Simulation summary

r²SCAN run on Nb15 V1 in Cmmm, no. 65 finished: mass per unit volume = 8.470 g/cc, average nearest-neighbour interatomic distance = 2.816 Å, lattice parameter a = 6.582 Å, length of lattice vector b = 9.263 Å, lattice parameter c = 9.291 Å, average V-site bond length (8 nearest neighbors) = 2.816 Å
r²SCAN run on Al1 Bi1 O3 in C2/m, no. 12, (001) in-plane biaxial strain of +2%, no out-of-plane cell relaxation finished: electron band mass = 0.73 m0
LDA+U run on Ba1 Ni1 O2 in P3_121, no. 152, uud spin arrangement finished: total magnetic moment per atom = 0.17 μ_B/atom
r²SCAN+rVV10 run on F6 Ni1 Ta1 in C2/m, no. 12 finished: E_form = -2.87 eV per atom
HSE06+D3 run on AsCl5 in C2/m, at 1.5 GPa finished: electron band mass = 0.51 m0
MEAM (force field) run on Ni3Ti-type TiPt3, biaxial ε∥ = +1%, (10-10) plane finished: volume = 15.5 Å^3/atom; vs measured: unstrained TiPt3 (P-3m1): volume 14.61 Å³/atom (diffraction)
DFT-LDA run on manganese aluminium boride MAB phase, biaxial ε∥ = +2.4%, (100) plane finished: theoretical Eg = 0.00 eV; vs measured: unstrained Mn2AlB2 (Cmmm): band gap 0 eV (metallic, no gap)
GGA-PBEsol run on Ruddlesden-Popper Ba2ZrO4 in I4/mmm, no. 139 finished: theoretical Eg = 3.00 eV
GGA-PBEsol run on Ag1 Lu1 Si1 in P-62m, no. 189, shear strain of +3.38% between the [1-100] and [11-20] directions finished: electronic DOS in a window of about ±0.2 eV centered on the Fermi energy = 0.153 states/eV per atom, strain energy = 4.166 meV per atom, shear stress = 2.141 GPa
SevenNet-0 (machine-learned potential) run on Li1 O6 Os1 Sb2 in R3, no. 146 finished: elastic stiffness c11 = 101.0 GPa, elastic stiffness c12 = 60.37 GPa, elastic stiffness c13 = 21.56 GPa, elastic stiffness c33 = 53.05 GPa, elastic stiffness c44 = 7.34 GPa
r²SCAN run on C13H11Br2N2Sb in Cm, no. 8, biaxial ε∥ = +0.8%, (001) plane (remark: doubtful) finished: electron band mass = 3.68 m0
HSE run on Ba2 I1 Li1 O6 in Fm-3m, no. 225 finished: electron band mass = 0.58 m0
GGA-PBEsol run on C7 Si4 Ti3 in R3m, no. 160, biaxial ε∥ = +0.8%, (0001) plane finished: reciprocal of the direction-averaged inverse hole effective mass = 0.780 m0, strain energy = 1.892 meV per atom, average of the two in-plane principal stresses (tension taken as positive) = 3.358 GPa
DFT-LDA run on Ba1 In3 in Pm-3m, no. 221 finished: E_form = -0.30 eV per atom
HSE06@PBE run on arsenic(III) selenide (As2Se3), 2D sheet, isotropic in-plane strain of -1.2% finished: theoretical Eg = 1.20 eV
HSE run on O12 Rh2 Y5 in C2/m, no. 12 finished: highest spin moment of any atom = 0.822 μB
GW (G0W0@r²SCAN) run on C46H54Si2 in P-1, no. 2, at a pressure of 2 GPa finished: theoretical Eg = 2.28 eV
WC run on Br3 Cl1 Ge1 Tl2 in Immm, no. 71 finished: theoretical lowest direct bandgap = 0.987 eV
DFT-LDA run on delafossite copper indium oxide in R-3m, no. 166, uniaxially strained by -1% along [1-100] (remark: without LO-TO splitting) finished: top zone-centre optical mode = 676 cm-1; vs measured: unstrained CuInO2 (3-layer polytype, R-3m): highest zone-centre phonon 678 cm⁻¹ (powder, Raman)
GGA-PBEsol run on cubic perovskite cesium trifluorozincate finished: Debye characteristic temperature from elastic data = 337.9 K
HSE run on Ba1 Bi1 Cd1 F1 in P4/nmm, no. 129 finished: volume = 27.1 Å^3/atom
r²SCAN+D3(BJ) run on Ba1 In2 O4 in R-3m, no. 166, shear strain of +1.8% between the [1-100] and [11-20] directions finished: strain energy = 0.294 meV per atom, shear stress = 0.304 GPa
PBEsol+DMFT run on B4 Fe1 Ni7 in Cmm2, no. 35 finished: largest long-lived d-shell local moment in the paramagnetic state = 1.126 μB, largest equal-time local magnetic moment of any d shell = 2.021 μB, ratio of the quasiparticle effective mass to the band mass = 1.833
DFT-LDA run on Mg3Hg4Se7 in R3m (remark: doubtful: it includes the strain energy of another functional's geometry) finished: E_form = -0.60 eV per atom
Stillinger-Weber (force field) run on Hg1 S1 Se1 Zn1 in R3m, no. 160, biaxial ε∥ = -1.5%, (0001) plane finished: volume = 23.4 Å^3/atom
HSE run on 1T-CrTe2 in P-3m1 finished: theoretical Eg = 0.00 eV
DD-PBE0 run on Cl10 Cs1 P2 Rb3 in Pmm2, no. 25 finished: theoretical Eg = 5.34 eV
rev-vdW-DF2 run on In2Zn2O5 in P-3m1 finished: theoretical Eg = 0.95 eV; vs measured: In2Zn2O5 (phase not stated): band gap 2.9 eV (3.6e+20 carriers per cm³)
rSCAN run on As1 Ti3 in Pm-3n, no. 223 finished: theoretical Eg = 0.00 eV
r²SCAN run on Zn2LaAuTe4 in P2/m, at 1 GPa (remark: doubtful: the cell's symmetry or starting geometry may have kept it from a lower structure) finished: maximum distance from Zn to its first-shell neighbors = 2.945 Å, dilatation ΔV/V = -2.437 %
PET-MAD-S 1.6 (machine-learned potential) run on BaNbS3 in Pm-3m, +0.5% biaxial strain in the (001) plane finished: volume = 23.4 Å^3/atom
G0W0+BSE run on Ge1 I3 in R-3, no. 148 finished: Eb (lowest direct exciton) = 1.126 eV, lowest bright exciton energy = 3.015 eV, refractive index n at 589 nm with electron-hole interaction = 2.099